crystal	symmetry	system	measured	functional	remark	result
Hf2S4Se4TaV	C2/m	-	-	HSE06+D3(BJ)	-	total magnetic moment per atom 0.17 μB per atom
cadmium mercury zinc sulfide (CdHgZn3S5)	R3m	-	-	PBEsol	without LO-TO splitting	highest Γ-point phonon frequency 338 cm^-1
Cd2S2Te3Zn3	R3m	+2.4% biaxial strain in (0001), no Poisson relaxation	-	PBEsol	-	lowest optical phonon frequency at Γ (imaginary shown as negative) 26.04 cm^-1
nickel boride (Ni2B)	I4/mcm	at p = 4.5 GPa	Ni2B (I4/mcm) at ambient pressure: volume 8.82 Å³/atom (diffraction)	HSE06	-	volume per atom 8.4 Å³ per atom
lithium rhodium antimonide (Li2RhSb)	F-43m	-	-	SCAN	-	formation energy from the elements -0.64 eV per atom
AgMgO6Se2	C2/m	under uniaxial strain of -1.2% in the [100] direction	-	SevenNet-l3i5 (machine-learned potential)	without LO-TO splitting	highest Γ-point phonon frequency 847 cm^-1
CdSnPAs	I212121	-1% biaxial strain in the (100) plane	-	r²SCAN	-	lattice constant a 6.068 Å; unit-cell edge length b 6.001 Å; c-axis lattice parameter 11.71 Å; ρ 5.250 g cm⁻³; ⟨d_NN⟩ 2.561 Å; distance from phosphorus to the closest atom in its first coordination shell 2.535 Å
HgCd2SSe2	P3m1	-	-	PBEsol+D3	without LO-TO splitting	highest Γ-point phonon frequency 283 cm^-1
molybdenum niobium nitride (MoNb5N6)	P-6m2	-	-	r²SCAN	-	300 K lattice-scattering resistivity in the basal plane 35.20 uOhm cm; phonon-limited electrical resistivity ρ_c at 300 K 152.0 uOhm cm; electron-phonon interaction constant lambda 0.463; electronic mean free path ℓ at 300 K 6.415 nm
scandium telluride (Sc4Te3)	R-3m	-	-	rVV10	-	lowest optical phonon frequency at Γ (imaginary shown as negative) 61.74 cm^-1
MoSe3TeZr	P3m1	-	-	r2SCAN+rVV10	without LO-TO splitting	highest Γ-point phonon frequency 327 cm^-1
Zr4PtCu	Cmmm	-	-	MACE-MPA-0 (machine-learned potential)	-	arithmetic mean of the Voigt and Reuss shear moduli 54.57 GPa; VRH Young's modulus 145.3 GPa; Voigt-Reuss-Hill Poisson ratio ν_VRH 0.331; longitudinal sound speed in the polycrystalline material 4.977 km s⁻¹; aggregate shear-wave velocity V_S 2.499 km s⁻¹; Debye characteristic temperature from elastic data 308.7 K